Calculated properties

formula, symmetry, case, method, remark, highest optical phonon frequency at Γ [cm-1], expt.
HAlO₂, #31, under 5 GPa, GGA-PBE, without LO-TO splitting, 2293, "HAlO2 (boehmite, orthorhombic, Cmc21) at ambient pressure: highest zone-centre phonon 3290 cm⁻¹ (powder, 300 K, FTIR)"